DFT results

HSEsol run on GdNO5H2 (P2_1) finished: atomic volume = 9.8 Å³/atom; vs lab value: volume = 10.11 Å³/atom (296 K, diffraction)
AM05 run on hcp Co (P63/mmc) finished: atomic volume = 10.3 Å³/atom; vs lab value: volume = 11.07 Å³/atom (diffraction)
OFR2 run on Ag3CuS2 (I41/amd) finished: atomic volume = 17.7 Å³/atom; vs lab value: volume = 18.41 Å³/atom (diffraction)
MS2 run on CsSbSe2 (P2_1/c) finished: atomic volume = 36.5 Å³/atom; vs lab value: volume = 35.65 Å³/atom (diffraction)
RPBE run on Nb6K4O17 (Pna2_1) finished: atomic volume = 16.8 Å³/atom; vs lab value: volume = 15.55 Å³/atom (diffraction)
r2SCAN+D4 run on A15 PbNb3 finished: atomic volume = 19.1 Å³/atom; vs lab value: volume = 18.96 Å³/atom (diffraction)
RPBE run on Ir3La (R-3m) finished: atomic volume = 19.1 Å³/atom
DFT-PBEsol run on LaAl (Cmcm) finished: atomic volume = 25.5 Å³/atom
revTPSS run on B1 NaF finished: atomic volume = 12.7 Å³/atom; vs lab value: volume = 12.44 Å³/atom (303 K, diffraction)
optB86b-vdW run on InBr (Cmcm) finished: atomic volume = 31.7 Å³/atom; vs lab value: volume = 32.67 Å³/atom (diffraction)
rVV10 run on TlSe-type TlS finished: atomic volume = 27.1 Å³/atom; vs lab value: volume = 25.76 Å³/atom (diffraction)
hybrid DFT (HSE06) run on rutile-type FeF2 finished: atomic volume = 12.3 Å³/atom; vs lab value: volume = 12.17 Å³/atom (diffraction)
optB86b-vdW run on CaAlSiN3 (Cc) finished: atomic volume = 11.8 Å³/atom
optB88-vdW run on Al6BeO10 (P2_1/c) finished: atomic volume = 8.8 Å³/atom
vdW-DF-cx run on Nb2K3AsSe11 (Cc) finished: atomic volume = 27.2 Å³/atom; vs lab value: volume = 27.76 Å³/atom (diffraction)
BLYP run on Mo5Ge3 (P6_3/mcm) finished: atomic volume = 16.2 Å³/atom